First-principles data

Ge₄Sn₃ [Cm] | DFT (r2SCAN) | unit-cell edge length a: 7.432 Å | b lattice parameter: 4.291 Å | c: 24.73 Å
Ti6V2CN3 [Cm], P substituting for N (site 2 of 3), 16.7% P | DFT (r2SCAN) | unit-cell edge length a: 9.804 Å | b lattice parameter: 4.113 Å | c: 8.526 Å | average of the 6 shortest interatomic distances from the doping site: 2.263 Å | change in average atomic volume: 4.850 %
TiV₄W [F-43m], niobium substitutional on tungsten, 1 in 4 | DFT (r2SCAN) | unit-cell edge length a: 7.030 Å | average of the 16 shortest interatomic distances from the doping site: 2.973 Å | change in average atomic volume: 0.991 %
Ca2RuIr3Si4 [P-4m2], Ni substituting for Ru, 1 in 4 | DFT (r2SCAN) | unit-cell edge length a: 4.114 Å | c: 9.846 Å | average of the 4 shortest interatomic distances from the doping site: 2.399 Å | change in average atomic volume: -0.584 %
IrKTe₂ [C2/m] | DFT (r2SCAN) | unit-cell edge length a: 7.125 Å | b lattice parameter: 4.115 Å | c: 8.056 Å | D_calc: 7.160 g/cm³ | mean nearest-neighbour distance: 2.900 Å | mean bond length at the Te site for 3-fold coordination: 2.702 Å
CsAgTeS3 [P21/c] | DFT (r2SCAN) | unit-cell edge length a: 7.962 Å | b lattice parameter: 10.93 Å | c: 8.720 Å | angle β between the conventional lattice vectors a and c: 105.9 ° [experiment: a = 7.832, b = 10.803, c = 8.668 Å (on the paper's own axes)]
BrCl₃Cs₂Sn [I4mm] | DFT (r2SCAN) | unit-cell edge length a: 5.553 Å | c: 17.78 Å
Ti3Nb2Ge3 [P63/mcm], V substituting for Ti, 1 in 12 | DFT (r2SCAN) | unit-cell edge length a: 7.641 Å | c: 5.300 Å | average of the 5 shortest interatomic distances from the doping site: 2.658 Å | change in average atomic volume: -0.282 %
PPd₂ [P31m], copper substitutional on palladium (11-fold site), 1 in 18 | DFT (PBEsol) | unit-cell edge length a: 6.421 Å | c: 3.541 Å | average of the 11 shortest interatomic distances from the doping site: 2.698 Å | change in average atomic volume: -0.228 %
Ba₃Cl₂O₅W [P2₁/m] | hybrid DFT (HSE06) | unit-cell edge length a: 5.824 Å | b lattice parameter: 11.52 Å | c: 7.532 Å
InScTe₂ [R3m] | DFT (r2SCAN) | unit-cell edge length a: 4.201 Å | c: 24.50 Å | D_calc: 5.520 g/cm³ | mean nearest-neighbour distance: 3.064 Å | mean bond length at the Te site for 3-fold coordination: 2.952 Å
Ge₃Rh₆SiSr [P-6m2], antimony substitutional on silicon, 1 in 6 | DFT (r2SCAN) | unit-cell edge length a: 7.185 Å | c: 3.840 Å | average of the 9 shortest interatomic distances from the doping site: 2.595 Å | change in average atomic volume: 1.131 %